Simulation summary

[r2SCANh+SOC] monoclinic Ga₄Al₂P₃Sb₃ (Pm): theoretical widest DOS gap near the Fermi level E_F = 0.394 eV, theoretical ε(lowest unoccupied) − ε(highest occupied) = 0.394 eV
[PBEsol+DMFT] orthorhombic Mg₂RuH₄ (Cmcm): maximum dynamically screened moment of a d shell in the paramagnetic state = 0.025 μB, max. d-shell μ_inst = 1.210 μB
[r2SCAN] tetragonal Nb₃Mo₂ (I4/mmm), neutral missing Nb atom (14-fold site), periodic cell with 25 atoms: N(E) within ~0.4 eV of E_F = 0.851 states/eV per atom
[r2SCAN+rVV10] 2H-NbSe₂ (P6₃/mmc), Ti on the Nb site, sublattice concentration 1/8 (remark: doubtful: the cells may be in different spin or electronic states, so their differences needn't come from the stated change): N(E) within ~0.4 eV of E_F = 0.365 states/eV per atom
[MS-B86bl] tetragonal Mg₄Sc₃Ag (P4/mmm), Ti on the Sc site (14-fold site), sublattice concentration 1/12 (remark: doubtful: the cells may be in different spin or electronic states, so their differences needn't come from the stated change): N(E) within ~0.4 eV of E_F = 0.726 states/eV per atom
[r2SCAN+rVV10] tetragonal TiTaNb₂Co₈ (P4̄m2): N(E) within ~0.4 eV of E_F = 1.095 states/eV per atom, spin polarization near the Fermi level = 1.15 %, highest spin magnetic moment among all atomic sites = 1.574 μB
[HSE06] Sc8CS4 (R-3m): formation energy from the elements = -1.43 eV/atom
[PBEsol] orthorhombic TiMo₂TaSi₄ (Pmm2), vanadium on the Mo site (next to 2 Mo, 6 Si and 4 Ta), sublattice concentration 1/8: N(E) within ~0.4 eV of E_F = 0.486 states/eV per atom
[r2SCAN+D3(BJ)] ε-InSe, sheet, 1-layer slab: E_vac − E_CBM = 4.21 eV [expt.: InSe (layered, R3m): electron affinity 4.45 eV (few layers)]
[PBEsol] tetragonal SiC (P4₂/mnm): orientationally averaged effective hole mass (harmonic average) = 0.566 mₑ, Hill shear modulus = 143.6 GPa, E_Hill = 349.7 GPa, C11 = 359.6 GPa, C12 = 133.0 GPa, C13 = 91.41 GPa [expt.: SiC (phase not stated): hole mass 1 m_e (mean value), shear modulus 170 GPa (ceramic, sintered plate, average of nine points, ultrasonic pulse-echo); SiC (α, P63mc): Young's modulus 480 GPa (ceramic, hot-pressed)]
[PBEsol] tetragonal LaSc₂O₄ (I4₁/amd), Mo on the Sc site, sublattice concentration 1/8: N(E) within ~0.4 eV of E_F = 0.160 states/eV per atom, spin polarization near the Fermi level = -47.14 %, M_tot per cell = 1 μB, highest spin magnetic moment among all atomic sites = 0.720 μB
[vdW-DF3-opt1] tetragonal PtAg₃(100) surface (I4/mmm), 4.0 Å thick (remark: doubtful: it includes the strain energy of another functional's geometry): γ_surf = 1.40 J m⁻²
[r2SCAN] trigonal La₃Se₂S (P3̄m1), O on the S site, sublattice concentration 1/4: substitutional energy = -0.39 eV
[PBEsol] cubic ordered W₀.₈₇₅Mo₀.₁₂₅ (Im3̄m), neutral missing W atom (next to 2 Mo and 6 W), periodic cell with 32 atoms: N(E) within ~0.4 eV of E_F = 0.494 states/eV per atom
[PBEsol+DMFT] tetragonal Rh₂Ni₂AsP (P4mm), Sb on the As site, sublattice concentration 1/4: maximum dynamically screened moment of a d shell in the paramagnetic state = 0.038 μB, max. d-shell μ_inst = 1.197 μB
[r2SCAN] YHfZn6 (P-6m2): volume per atom = 16.8 A^3/atom